monoclinic RuNiGeSi (Pm, #6) / SevenNet-0 (machine-learned potential) (remark: without LO-TO splitting) / top zone-centre optical mode 342 cm⁻¹
monoclinic MgSn3Zn2O6 (Pm, #6), under biaxial strain of -1% in the (001) plane / revPBE+D3(BJ) / calculated band gap Eg 1.3 eV
RuNiGe2 (Pmn21), -1% biaxial strain in the (010) plane / PET-OMat-S+D3(BJ) (machine-learned potential) / strain energy per atom 1.601 meV atom⁻¹ / half-trace of the in-plane stress tensor (compression negative) -1.771 GPa
orthorhombic SiC (Pnnm, #58) / GFN1-xTB (tight binding) / cell volume per atom 12 A^3/atom; vs experiment: SiC (R3m): volume 10.35 Å³/atom (diffraction)
trigonal SnSi5C6 (P3m1, #156) / PBEsol / calculated band gap Eg 0.7 eV
rhombohedral ScGa3O6 (R3, #146) / GFN1-xTB (tight binding) / cell volume per atom 10 A^3/atom
trigonal Al3SbAs2 (P3m1, #156) / PET-OMat-S (machine-learned potential) / frequency of the lowest Γ-point optical mode (negative values denote imaginary frequencies) 51.93 cm⁻¹
trigonal In4Te2SeS (P3m1, #156), +1% axial strain in the [11-20] direction / PBE+D3(BJ) / strain energy per atom 0.362 meV atom⁻¹ / uniaxial stress (tension positive) 0.460 GPa
orthorhombic TaW (Cmmm, #65) / PBE / lattice parameter a 3.241 Å / unit-cell parameter b 4.623 Å / c-axis lattice parameter 4.553 Å / crystallographic density Dx 17.76 g/cc / mean nearest-neighbour (NN) spacing 2.794 Å
YSc2AlN4 (Cm), -0.75% biaxial strain in the (100) plane / r²SCAN / maximum distance from Al to its first-shell neighbors 2.157 Å / strain perpendicular to the (100) plane 0.294 %
KAgH2O2 (Amm2) / SevenNet-l3i5 (machine-learned potential) (remark: without LO-TO splitting) / top zone-centre optical mode 3686 cm⁻¹
trigonal AlBN2 (P3m1, #156), pressurized to 10 GPa / GW (G0W0@PBE) / calculated smallest valence-to-conduction band gap at the same k-point 6.601 eV